Compound & Space group & System & Theory & Calculated E$_g$ [eV] & experimental value \\
\hline
Hf$_4$CoZn & P4/mmm & - & PBEsol+DMFT & 0.00 & - \\
HfNbCSn & - & (10-10) film, about 8 Å thick, with Al for the outermost Sn & DFT-LDA & 0.00 & - \\
BaPtPdAl2 & Cmme & (110) surface, 6.7 Å film & HISS & 0.00 & - \\
(010) Mg$_2$Cd$_2$HgS$_5$ surface & Cm & film 4.1 angstroms in thickness & HISS & 3.78 & - \\
Ta$_5$Mo & P4/mmm & - & HSE06 hybrid DFT & 0.00 & - \\
(110) Cs$_5$HBr$_4$ surface & I4/mmm & film 10.7 angstroms in thickness & HSE06 hybrid DFT & 3.38 & - \\
(110) Ru$_2$CoNi$_2$Al$_5$ surface & P4mm & film 4.2 angstroms in thickness & r2SCAN meta-GGA & 0.00 & - \\
(11$\bar{2}$0) Y$_2$SnN surface & R$\bar{3}$m & film 5.2 angstroms in thickness & DFT-LDA & 0.00 & - \\
V$_4$W$_3$Cr & P4/mmm & - & WC & 0.00 & - \\
La2ZnTiO6 & P21/c & (010) surface, 8.4 Å film & HSE06 hybrid DFT & 4.64 & bulk La2ZnTiO6 (P21/c): band gap = 3.9 eV (powder, diffuse reflectance) \\
LaPt & - & (110)-oriented slab, thickness ~13 Å, Sc replacing the outermost La atoms & HSE06 hybrid DFT & 0.00 & - \\
Y2HfZrZn12 & P-6m2 & - & r2SCAN meta-GGA & 0.00 & - \\